- orthorhombic MgCdInBi (No. 47), under uniaxial strain of -2.4% in the [001] direction, other dimensions fixed: vdW-DF-C09 lowest optical phonon at the zone centre (negative if imaginary) 34.47 cm⁻¹
- CdRh2Al (Fm-3m), on the lattice of CdRh2In: r²SCAN density of states within about 0.2 eV of the Fermi level 0.363 states/eV per atom, mean Fermi velocity 6.326 10⁵ m/s
- monoclinic CaV₂O₆ (No. 12): HSE06 (remark: doubtful: it includes the strain energy of another functional's geometry) energy of formation -2.69 eV/atom; vs expt.: formation enthalpy -2329 kJ/mol, or -2.682 eV/atom (298 K, Kubaschewski's thermochemical tables)
- YAlN2 (I-42d): HSE06 theoretical band gap 4.02 eV
- trigonal ordered Cs₀.₅K₀.₅RbTe (No. 164): r²SCAN static permittivity 13.3
- tetragonal Al₈Ge (No. 139): PET-MAD-S 1.6 (machine-learned potential) volume 16.2 Å³/atom
- rhombohedral NaMgZnBO₃Br₂ (No. 146): HSE06 energy of formation -2.09 eV/atom
- rhombohedral W₂GaC (No. 160), under biaxial strain of +2.4% in the (0001) plane, other dimensions fixed: PBEsol lowest optical phonon at the zone centre (negative if imaginary) 98.43 cm⁻¹
- monoclinic RbGaCl₃ (No. 12): DD-RSH-CAM theoretical band gap 7.29 eV
- rhombohedral CuTlO₂ (No. 166): HISS (remark: doubtful) theoretical smallest direct gap 1.737 eV
- orthorhombic Ta₃VNb₂Ru₂ (No. 69): LDA (remark: doubtful: it includes the strain energy of another functional's geometry) energy of mixing from Ta2NbRu and V2NbRu in the P4/mmm structure 25.72 meV/atom
- orthorhombic TaRuNiCu (No. 47), -0.8% isotropic strain within the (001) plane: r²SCAN volume 13.1 Å³/atom
- Pt4Ag (C2/m): r²SCAN density of states within about 0.4 eV of the Fermi level 1.137 states/eV per atom
- tetragonal Co₂Ni₂GeTi (No. 99): LDA density of states within about 0.2 eV of the Fermi level 1.059 states/eV per atom
- cubic Na₃BiS₄ (No. 217): PBEsol energy of formation -0.64 eV/atom
- Zr3SiO8 (I-42m), on the lattice of Zr3GeO8: r²SCAN mean distance to the nearest neighbour 1.898 Å, mean distance from the Si site to its 4 nearest neighbours 1.669 Å